- NaFeO₂ (sodium ferrite) (C2/m), -1.5% biaxial strain parallel to (001): LAK calculated bandgap 1.30 eV
- FeSi-type ruthenium monosilicide (P2₁3), 6 GPa: PBEsol (remark: without LO-TO splitting) highest Γ-point phonon frequency 462 1/cm
- As2 Eu1 In2 (P6₃/mmc), uniaxial [11̄00] strain of +1%: MACE-MPA-0 (machine-learned potential) V/N 28.7 Å³ per atom; vs measured: unstrained As2 Eu1 In2 (P63/mmc): volume 27.42 Å³/atom (90 K, diffraction)
- K₂NaAlF₆ (dipotassium sodium hexafluoroaluminate) (Fm3̄m): mBJ electron effective mass 0.62 m_0
- O6 Pb2 Sn1 Ti1 (P4/mmm): revPBE calculated bandgap 1.87 eV
- Co3 Fe4 Ni1 (P4/mmm), uniaxial [110] strain of +0.5%: PBE V/N 11.5 Å³ per atom
- Ga1 Li2 Sb1 Zn2 (Pm): PBE+D3(BJ) density of states within about 0.4 eV of the Fermi energy 0.179 states/eV per atom
- Li2Fe3TeO8 (P63mc), +0.75% biaxial strain in the (0001) plane: PBE V/N 11.0 Å³ per atom